DFT results

Formula  Space group  Case  Method  Remark  Result  experiment
SnSe  I4/m  (100) surface, 11.4 Å film  r2SCAN+rVV10  -  EA 3.81 eV  SnSe (orthorhombic (GeS-type, Pnma)): electron affinity = 4.03 eV ((100) face, photoemission plus optical absorption)
PdNi3N  Cm, monoclinic  Va(Ni)[0] (site 2 of 4), 30-atom cell, μ_i = μ_i(pure element)  PET-OMat-S (machine-learned potential)  -  formation energy 1.24 eV  -
YAlSn2  P4/mmm, tetragonal  Y(Sn)[0], supercell of 32 atoms  AM05  -  DOS within ~0.4 eV of E_F 0.504 states/eV per atom  -
InAl4P2As3  Imm2, orthorhombic  Mg(Al) (site 1 of 4), 1 of 12 replaced  mBEEF  -  calculated max. energy gap near E_F 1.809 eV; calculated energy gap between occupied and unoccupied states 0.000 eV  -
Tl2CuNiF6  P4/mmm, tetragonal  -  DFT-HSE06  not the ground state  DOS within ~0.4 eV of E_F 0.000 states/eV per atom; largest atomic spin magnetic moment 1.819 μB  -
VW3  Fm-3m, cubic  (110) surface plane, 6.6 Å thick film  DFT-PBEsol  -  specific surface energy 3.61 J m⁻²  -
Fe5Co3  P4/mmm  neutral Fe-on-Co antisite (site 2 of 2), 32-atom cell  BEEF-vdW  -  DOS within ~0.4 eV of E_F 0.571 states/eV per atom; DOS spin polarization near E_F -38.48 %; net spin magnetization integrated over the cell 73.66 μB; largest atomic spin magnetic moment 2.703 μB  -
PtCu4Ag  C2/m, monoclinic  -  PET-OMAD-S (machine-learned potential)  -  volume per atom 12.9 Å³ per atom  -